First-principles data

Fe3PdP (Pm-3m) was studied in DFT-r2SCAN, where its DOS near EF (about ±0.2 eV) equals 1.155 states/eV per atom, its spin polarization near EF equals -71.74 % and its largest atomic spin magnetic moment equals 2.809 μB.
Within HSEsol, Ti6GeSi2 (P-62m) is found to have a DOS near EF (about ±0.2 eV) of 0.421 states/eV per atom.
Within PET-OMAD-S (machine-learned potential), HfO2 (Pca21) (-0.5% uniaxial strain along [100]) is found to have a κl,avg (300 K) of 11.25 W/(m·K) and an average lattice thermal conductivity of the isotopically pure crystal at room temperature of 11.29 W/(m·K). As measured, unstrained HfO2 (monoclinic, P21/c) has a thermal conductivity of 1.14 W/(m K).
In2CF2 (P-3m1) was studied in r2SCAN+D3(BJ)-ATM, where its formation energy per atom equals -1.0 eV per atom.
KSc2NbO6 (C2/m) was studied in DFT-HSE06 (remark: doubtful: it includes the strain energy of another functional's geometry), where its formation energy per atom equals -3.1 eV per atom.
Within DFT (LDA), Ti2CoRuPt2Al2 (C222) (remark: doubtful: it includes the strain energy of another functional's geometry) is found to have a formation energy per atom of -0.8 eV per atom.
V5Pt (Cmmm) was studied in PET-OMat-S (machine-learned potential), where its lowest zone-centre optic mode frequency (negative when imaginary) equals 128.4 1/cm.
Within M06-2X, AgHg2GaSe3S (Cm) is found to have a theoretical band gap of 3.3 eV.
Within DFT-PBEsol, BaZnGa2Al (I-4m2) (+1% uniaxial strain along [001]) is found to have a V/N of 21 Å^3/atom.
Within DFT-r2SCAN, HfZrMoPd (P4mm) is found to have a density of 10.71 g/cm³, a mean nearest-neighbour distance of 2.853 angstrom, an a of 3.336 angstrom, a c-axis lattice parameter of 6.572 angstrom and a ⟨d⟩ from the Pd site to its 8 NNs of 2.910 angstrom.
Pd2InF8 (C2/m) (uniaxial strain ∥ [010]: +0.5%) was studied in DFT-HSE06, where its theoretical band gap equals 0.0 eV.
Within DFT-PBEsol, NiCN2 (P-6m2) (at a pressure of 8 GPa) is found to have a V/N of 9 Å^3/atom. Experiment gives NiCN2 (P63/mmc) at ambient pressure a volume of 9.98 Å³/atom (293 K, diffraction).
Within HSE12s, V3S2 (I4/mmm) (at a pressure of 6 GPa) is found to have a theoretical band gap of 0.0 eV.
SiCO2Cl (C2/m) was studied in DFT-PBEsol (remark: doubtful), where its mh* (harmonic average over directions) equals 2.373 m₀.
ZrAg5Sb (P4/mmm) was studied in PET-MAD-S 1.6 (machine-learned potential) (remark: without LO-TO splitting), where its highest-frequency Γ mode without LO–TO splitting equals 160 1/cm.
Within DFT-r2SCAN, ordered Mo0.75W0.25O3 (Cm) (remark: without LO-TO splitting) is found to have a highest-frequency Γ mode without LO–TO splitting of 1027 1/cm.
ordered Si0.5Ge0.5SSe (P-3m1) was studied in vdW-DF2, where its formation energy per atom equals -0.3 eV per atom.
RbK2H2F (I4/mmm) (+1.5% (001) biaxial strain, out-of-plane dimension fixed) was studied in LAK, where its energy relative to the unstrained structure equals 1.302 meV atom⁻¹ and its avg. in-plane stress (+ = tension) equals 0.822 GPa.
In3BN4 (P-43m) (at a pressure of 9 GPa) was studied in DFT-r2SCAN, where its a equals 4.570 angstrom, its density equals 7.154 g/cm³, its mean nearest-neighbour distance equals 1.807 angstrom, its shortest bond length from B to its first coordination sphere equals 1.615 angstrom, its longest B–neighbour distance in the first coordination sphere equals 1.615 angstrom and its relative volume variation equals -4.510 %.
Ga5AlSb6 (P31m) was studied in HSEsol, where its theoretical Eg (direct) equals 0.667 eV.
Within r2SCANh, AgZnInSeS2 (P1) is found to have an excess enthalpy over a mechanical mixture of Cm AgZnInS3 and Cm AgZnInSe3 of 3.813 meV atom⁻¹.
SrCdSi (P63/mmc) (on the lattice of SrAgSi) was studied in DFT-PBEsol, where its DOS near EF (about ±0.2 eV) equals 0.337 states/eV per atom, its orientationally averaged unscreened plasma frequency equals 2.844 eV, its ωp (basal plane) equals 3.307 eV, its Drude plasma frequency for light polarized along c equals 1.548 eV, its direction-averaged ρλ equals 32.14 10⁻¹⁶ Ω m² and its ρλ figure of merit for basal-plane transport equals 24.79 10⁻¹⁶ Ω m².
Within DFT-r2SCAN, Sc3ZrN4 (Cmmm) is found to have a V/N of 12 Å^3/atom.
Within DFT (LDA), RbAsTe2 (R3m) is found to have a mh* (harmonic average over directions) of 0.766 m₀.